crystal & symmetry & case & lab value & functional & computed E_gap [eV] \\
\hline
ordered Sc0.5Ga0.5N & R-3m, #166 & - & - & PBEsol & 1.4 \\
AgP2BiSe6 & R-3, #148 & atomically thin sheet, 4 layers & AgP2BiSe6 (R-3): band gap 1.6 eV (an indirect gap, at 20 K, by optical transmission, on a thin flake) & HSE06@PBE & 2.0 \\
B2 HfRu & - & - & - & PBEsol+SOC & 0.0 \\
Ga2AlSb3 & C222_1, #20 & - & - & HSE06@PBE & 1.1 \\
Li2HfO3 (100) surface & C2/m, #12 & 4.7 Å film & - & HSE06@PBE & 5.9 \\
B1 PbTe (110) surface & - & 11.4 Å film & bulk PbTe (Fm-3m): band gap 0.29 eV (powder, diffuse reflectance) & PBEsol & 0.2 \\
ordered MgSn0.5Si0.5N2 (100) surface & I-4, #82 & 4.7 Å film & - & PBEsol & 0.9 \\
ordered Ga0.75Al0.25P0.75Sb0.25 & Pmm2, #25 & - & - & LDA & 0.6 \\
ordered Cd0.6Zn0.4S0.6Se0.4 & R3m, #160 & - & - & SCAN & 1.6 \\
Ag & - & (001) film, about 12 Å thick & - & PBE & 0.0 \\
Ba2SnO4 & - & (001)-oriented slab, about 13 Å thick, with Sr for the outermost Ba & - & PBEsol & 2.4 \\
Si & - & sheet & - & PBEsol & 0.0 \\
InGaS3 & Cm & (010) surface, 3.8 Å film & bulk InGaS3 (P61): band gap 2.73 eV (imaging spectroscopic ellipsometry) & HSE06@PBE & 3.3 \\
rutile-type ZrO2 (001) surface & - & 4.9 Å film & ZrO2 (phase not stated): band gap 5.8 eV (gate oxide) & HSE06@PBE & 4.4 \\
HfIrSi2 & Pmn2_1, #31 & - & - & PBEsol & 0.0 \\
GaSb & I-4m2 & (100) surface, 16.3 Å film & bulk GaSb (F-43m): band gap 0.67 eV (direct) & r2SCAN+D3(BJ) & 0.0 \\